First-principles data

DFT-PBEsol predicts that Al3P2As (space group P3m1) has a computed direct band gap of 2.346 eV.

PBEsol+D3 gives GeSiO₄ (space group Cmmm) a computed direct band gap of 2.675 eV.

HSE06@PBE gives HfZrO₄ (HZO) (space group Pc) (+1% equibiaxial strain in (010), other strain components zero) a computed direct band gap of 5.771 eV.

Experimentally, unstrained SiO2 (P42/mnm) has an optical gap of 8.75 eV (single crystal, 290 K, optical absorption threshold). DFT-r2SCAN gives α-quartz SiO2 (space group P3221) (-1% biaxial strain in the (0001) plane) a computed direct band gap of 6.818 eV.

DFT-PBE gives the tin zinc oxide SnZn₂O₃ (space group Cmc2₁) a computed direct band gap of 2.174 eV.

In the lab, unstrained SiC (3C, F-43m) shows a smallest direct gap of 6.0 eV (298 K). DFT (LDA) gives wurtzite silicon carbide (strained +2.25% in shear between [0001] and [11̄00]) a computed direct band gap of 3.949 eV.

PBE0@PBE gives α-CdSO4 (space group Pmn21) (-4.5% uniaxial strain along [001], other dimensions held) a computed direct band gap of 6.104 eV.

DFT (LDA) gives LiBiHfTiO₆ (space group F4̄3m) (external pressure of 9 GPa) a computed direct band gap of 1.430 eV.